Simulation summary

compound; space group; functional; remark; result; experiment
SrPt2InSi; P4/nmm; r²SCAN; metallic, and in good metals electrons carry most of the heat; "Pugh ratio (K/G) 3.89; longitudinal speed of sound 3.83 km/s; transverse sound velocity 1.68 km/s; vm 1.89 km/s; ΘD 206 K; minimum phonon thermal conductivity 0.53 W m⁻¹ K⁻¹"; -
trigonal Cs3PbHg2Cl9; P-3m1; r²SCAN+rVV10; -; ΔE(VB1–VB2) 1.49 eV; -
monoclinic Eu3P3N7; P2/c; HSE06; -; calculated energy gap 2.25 eV; -
cubic ScNi4Pd; F-43m; r²SCAN; -; "stiffness matrix element C11 281 GPa; stiffness matrix element C12 127 GPa; stiffness matrix element C44 89.9 GPa"; -
monoclinic NaBiSn2Br8; P2/m; r²SCAN shifted to the HSE06 gap + SOC; -; "calculated E_onset − Eg 0.23 eV; optical absorption edge at 10 μm⁻¹ (direct transitions only) 2.17 eV; direct-transition absorption coefficient α(589 nm) 6.9 per μm; photovoltaic efficiency limit of a 0.5 μm film from direct optical transitions 19.7 %"; -
α-ThSi2-type YbSi2; -; r²SCAN; -; mean atomic volume 18.8 Å^3/atom; -
orthorhombic Ti2PdN; Cmcm; r²SCAN; -; "Ti 3d electron count per atom (filled states) 2.7; titanium 3d band centre (filled states only, Fermi level at zero) -2.56 eV; Pd 4d electron count per atom (filled states) 9.2; palladium 4d band centre (filled states only, Fermi level at zero) -3.45 eV; N 2p electron count per atom (filled states) 4.1; nitrogen 2p band centre (filled states only, Fermi level at zero) -5.55 eV"; -
La2Tc2O9; P-1; r²SCAN shifted to the HSE06 gap; -; "index of refraction at 35° to the a-axis for a wavelength of 589 nm 1.45; n(589 nm) at 42° from the b axis 2.20; 589 nm refractive index for polarization 29° off the c-axis 2.43"; -
monoclinic ordered Cs3AuI0.5Cl1.5; C2/m; r²SCAN+rVV10; -; "mean atoms-in-molecules (AIM) basin volume for Cs 40.4 Å3; mean atoms-in-molecules (AIM) basin volume for Au 52.0 Å3; mean atoms-in-molecules (AIM) basin volume for I 59.9 Å3; mean atoms-in-molecules (AIM) basin volume for Cl 40.2 Å3"; -
cubic Rb2KLuCl6; Fm-3m; r²SCAN+rVV10; -; "density-of-states mass of conduction electrons 0.45 mₑ; effective density of states in the conduction band at 300 K 7.6e+18 per cm³; CB1–CB2 separation 0.47 eV; valence-band hole effective mass 3.0 mₑ; valence-band density-of-states effective mass 11 mₑ; effective density of states in the valence band at 300 K 8.6e+20 per cm³"; -
hexagonal TiTe2; P63mc; r²SCAN+rVV10; -; "shear modulus G 16.5 GPa; Young's modulus 41.7 GPa; Poisson's coefficient ν 0.26; calculated density 6.03 g cm⁻³; bulk modulus 26.5 GPa; universal elastic anisotropy (AU) 1.8"; "TiTe2 (1T, CdI2-type trigonal, P-3m1): bulk modulus 28.6 GPa (powder, high-pressure synchrotron XRD); TiTe2 (P-3m1): density 6.24 g/cm³"
cubic AgPoF6; Fm-3m; r²SCAN; -; "mean atoms-in-molecules (AIM) basin volume for Ag 16.2 Å3; mean atoms-in-molecules (AIM) basin volume for Po 14.3 Å3; mean atoms-in-molecules (AIM) basin volume for F 17.1 Å3"; -
orthorhombic Ca2LaIr; Cmcm; r²SCAN+rVV10; -; (ρλ)_max (worst transport axis) 56.8 ×10⁻¹⁶ Ω m²; -
MnSAt; Pmmn; r²SCAN+rVV10; -; magnetization M 0.00 μB/atom; -
monoclinic Sr2CdReO6; C2/m; r²SCAN shifted to the HSE06 gap; -; "refractive index n along [010] at λ = 589 nm 1.94; index of refraction at 21° to the a-axis for a wavelength of 589 nm 2.14; 589 nm refractive index for polarization 56° off the c-axis 2.20"; -
monoclinic Ba3EuPa2O9; C2; r²SCAN; -; "mean atoms-in-molecules (AIM) basin volume for Ba 24.8 Å3; mean atoms-in-molecules (AIM) basin volume for Eu 17.4 Å3; mean atoms-in-molecules (AIM) basin volume for Pa 15.7 Å3; mean atoms-in-molecules (AIM) basin volume for O 15.4 Å3"; -
orthorhombic Eu2BiFeO7; Imma; r²SCAN+U; -; magnetization M 1.55 μB/atom; -
cubic LiSiB; F-43m; HSE06; -; "calculated minimum direct band gap 3.13 eV; calculated band gap with SOC 0.68 eV"; -
LiMoSiO4; Cmcm; r²SCAN+U; -; E(VB) − E(VB−1) in the spin channel of the valence-band maximum 0.02 eV; -
orthorhombic Zr7Co2Se2; Imm2; r²SCAN; -; "average Bader charge of Zr 1.07 e; average Bader charge of Co -2.22 e; average Bader charge of Se -1.53 e"; -
tetragonal CaVNiP2; I-4m2; r²SCAN; -; "unscreened intraband plasma energy 2.21 eV; lowest of the three principal unscreened plasma energies 2.12 eV; lowest plasmon frequency 18.03 eV; αs (opaque sample) 56 %; daylight transmission at 10 nm thickness 32 %; spectral width of the hyperbolic regime 0.00 eV"; -
tetragonal Fe5Zn4; I4/mmm; r²SCAN; -; "bare plasma frequency ωpl 5.52 eV; Fermi velocity vF (rms) 5.19 ×10⁵ m/s; product of resistivity and mean free path 10.9 ×10⁻¹⁶ Ω m²; minimum plasma energy ħω_p 5.47 eV; maximum Drude plasma frequency 5.63 eV; figure of merit ρλ along the optimal transport axis 9.60 ×10⁻¹⁶ Ω m²"; -
Cs3PtP2; C2/c; r²SCAN+rVV10; elastically unstable; calculated density 5.36 g cm⁻³; -
BiNiTe; Pmn21; r²SCAN; -; (ρλ)_max (worst transport axis) 16.7 ×10⁻¹⁶ Ω m²; -